DFT results

Crystal  Space group  System  Theory  Remark  Result  lab value
C$_{10}$H$_{4}$Br$_{2}$N$_{4}$S$_{4}$  P2$_{1}$/c  -  r2SCAN+D3(BJ)  -  lowest optical phonon at the zone centre (negative if imaginary) 30.21 cm⁻¹  -
KVHFBr2  Pmmm  on the lattice of KVHFCl2  DFT-PBEsol  -  mean distance to the nearest neighbour 2.249 Å; mean distance from the Br site to its first shell of neighbours 2.414 Å  -
SnHfReS6  P3m1  -  rev-vdW-DF2  -  volume 21 Å³ per atom  -
TaPt2Ni  I-4m2  -  EAM (force field)  -  elastic Debye temperature 217.2 K  -
Cs2SrCdSb2  P-4m2  -  DFT-HSE06  -  computed smallest direct gap 1.243 eV; hole mass (harmonic mean over directions) 0.648 m_e  -
GeP$_{2}$O$_{6}$F$_{2}$  P$\bar{3}$  lattice parameters set to TiP$_{2}$O$_{6}$F$_{2}$ values  HSE06+D3(BJ)  -  computed smallest direct gap 6.770 eV  -
Ta$_{4}$Pd  Fmmm  -  MACE-MPA-0 (machine-learned potential)  -  shear modulus (Hill average) 55.04 GPa; Young's modulus (Hill average) 151.2 GPa; Poisson's ratio (Hill average) 0.374; longitudinal speed of sound in a polycrystal 4.167 km/s; transverse speed of sound in a polycrystal 1.872 km/s; elastic Debye temperature 241.9 K  -
NdHI2  R3m  -  RS-DDH  not the ground state  largest spin moment on one atom 2.923 μB  -
NpRh2Si2  I4/mmm  -  DFT-PBEsol  -  lattice constant a 3.974 Å; lattice constant c 10.08 Å; density 10.41 g/cm³; mean distance to the nearest neighbour 2.518 Å  -
SnO$_{2}$  P$\bar{3}$m1  -  DFT-r2SCAN  doubtful: it includes the strain energy of another functional's geometry  formation energy -1.7 eV per atom  SnO2 (tetragonal, P42/mnm): formation enthalpy = -580.7 kJ/mol (298 K)
Fe$_{7}$Al  Fm$\bar{3}$m  -  PET-OMat-S (machine-learned potential)  -  volume 12 Å³ per atom  -
2H β-GaSe  -  -  rev-vdW-DF2  -  volume 25 Å³ per atom  volume = 24.24 Å³/atom (diffraction)
FeMnNi$_{3}$  Cmcm  P = 10 GPa  MACE-MPA-0 (machine-learned potential)  doubtful: it relaxed to a cell whose proportions differ from the given one's by over 8%  volume 11 Å³ per atom  -
Tl2PbSe3  C2/m  -  SOGGA  -  density of states within about 0.4 eV of the Fermi level 0.438 states/eV per atom  -
BaNa$_{2}$GeSSe$_{3}$  P1  -  DFT-HSE06  -  computed band gap 2.8 eV  -
Co$_{4}$In$_{3}$Ni$_{3}$  P3m1  -  DFT-r2SCAN  -  magnetic moment 0.9 μB per atom  -
LiMgPtSb  F$\bar{4}$3m  -  BLYP  -  density of states within about 0.2 eV of the Fermi level 0.173 states/eV per atom; mean Fermi velocity 6.144 10⁵ m/s; shear modulus (Hill average) 15.55 GPa; Young's modulus (Hill average) 43.59 GPa; elastic constant C11 82.96 GPa; elastic constant C12 68.98 GPa  -
In$_{6}$N$_{2}$P$_{3}$Sb  Pm  +0.5% (010) biaxial strain  DFT-PBEsol  -  volume 23 Å³ per atom  -
CH$_{4}$N$_{2}$S  P2$_{1}$/c  P = 2 GPa  DFT (LDA)  -  electron effective mass 0.93 electron masses  -
As2STe2  R-3m  -  rev-vdW-DF2  without LO-TO splitting  highest zone-center phonon 223 cm⁻¹  -
Zn$_{4}$S$_{2}$SeTe  P3m1  -2% [0001] uniaxial strain  SevenNet-0+D3(BJ) (machine-learned potential)  -  volume 22 Å³ per atom  -
Mn$_{2}$FeCoO$_{4}$  I$\bar{4}$  -  DFT-HSE06  not the ground state; doubtful  computed band gap 0.5 eV  -
FePt6Ag  P4/mmm  -  DFT-PBEsol  -  magnetic moment 0.5 μB per atom  -
Fe$_{3}$Co$_{4}$Sn$_{2}$  P$\bar{3}$m1  -  OFR2  -  density of states within about 0.2 eV of the Fermi level 0.546 states/eV per atom; spin polarisation near the Fermi level -31.84 %; largest spin moment on one atom 2.928 μB  -
Pd$_{5}$Ni$_{7}$  Cmmm  -  DFT-r2SCAN  -  volume 13 Å³ per atom  -
BeZnSe2  Cm  -  DFT-r2SCAN  -  volume 20 Å³ per atom  -
COSe  R3m  -  LDA+SOC  -  volume 20 Å³ per atom  -
Ca$_{3}$YPt$_{4}$  I4/mmm  -0.75% [001] uniaxial strain  optB88-vdW  -  computed band gap 0.0 eV  -
CrCoPt$_{6}$  P4mm  -1% (001) biaxial strain  DFT-PBEsol  -  magnetic moment 0.0 μB per atom  -
γ′-Ni3Al  Pm-3m  -0.8% uniaxial strain along [111]  DFT-PBEsol  -  density of states within about 0.2 eV of the Fermi level 0.897 states/eV per atom; mean Fermi velocity 2.377 10⁵ m/s; spin polarisation near the Fermi level -37.01 %; largest spin moment on one atom 0.252 μB; energy relative to the unstrained cell 0.783 meV/atom; uniaxial stress, positive in tension -2.882 GPa  unstrained Ni3Al (cubic Cu3Au type (L1_2), Pm-3m): ordered moment = 0.075 μB (for Ni, magnetisation)
SnInSbTe$_{4}$  -  freestanding sheet  PET-MAD-S 1.6 (machine-learned potential)  -  formation energy -0.3 eV per atom  -
Ti$_{3}$Ir$_{4}$  I4/mmm  -  PET-OMat-S (machine-learned potential)  -  formation energy -0.5 eV per atom  -